Simulation summary

When W2Ni in I4/mcm is calculated with MS-PBEl, the calculated band gap is 0.00 eV. We ran HSE06+D3 on In4Te2SeS in R3m and found that its lattice constant a is 4.143 Å, its lattice constant c is 51.94 Å, its density is 5.327 g/cm³ and its mean distance to the nearest neighbour is 2.711 Å. We ran PBEsol+SOC on CaIrCoSi2 in I-4m2 and found that its density of states within about 0.2 eV of the Fermi level is 0.347 states/eV per atom. When LiTlCl2 in Cmcm is calculated with HSE, the calculated smallest direct gap is 4.672 eV. We ran r²SCAN on LaO$_{4}$Sb in C2/c (remark: doubtful) and found that its hole mass (harmonic mean over directions) is 2.000 m_e. When GeO$_{8}$Si$_{3}$ in Cmmm is calculated with GW (G0W0 from r2SCAN), the calculated smallest direct gap is 7.203 eV. We ran HSE on Ta4Ru3 in P6/mmm and found that its density of states within about 0.2 eV of the Fermi level is 1.043 states/eV per atom. When KNaTiF6 in P312 is calculated with WC, the calculated smallest direct gap is 5.157 eV. We ran HSE on C$_{4}$Hf$_{2}$MoSi in P3m1 and found that its bulk modulus is 189 GPa. We ran HSE on SrPb2O2I2 in C2/m (+3% biaxial strain in the (001) plane) and found that its calculated band gap is 3.30 eV. We ran r2SCAN+SOC on A15 W (-0.5% strain applied along the [110] axis) and found that its density of states within about 0.2 eV of the Fermi level is 0.332 states/eV per atom, its energy relative to the unstrained cell is 0.417 meV/atom and its uniaxial stress, positive in tension is -1.664 GPa. We ran GGA-PBEsol on AgCaLaSeTe$_{2}$ in Cmcm and found that its energy of formation is -1.29 eV/atom. We ran GGA-PBEsol on Al$_{2}$As$_{2}$BSb in Imm2 and found that its bulk modulus is 80 GPa. We ran rigid-ion Morse (force field) on wurtzite ZnO in P63mc (+0.5% uniaxial strain along [1-100]) and found that its volume is 11.6 Å³/atom. When unstrained ZnO (P63mc) is measured, the volume is 11.90 Å³/atom (293 K, diffraction). When TaRh intermetallic in P2/m is calculated with GGA-PBEsol, the lowest optical phonon at the zone centre (negative if imaginary) is 55.73 cm⁻¹. We ran r²SCAN on chalcopyrite ZnGeAs2 in I-42d (+2.4% biaxial strain in the (110) plane) and found that its strain normal to the (110) plane is -1.158 %.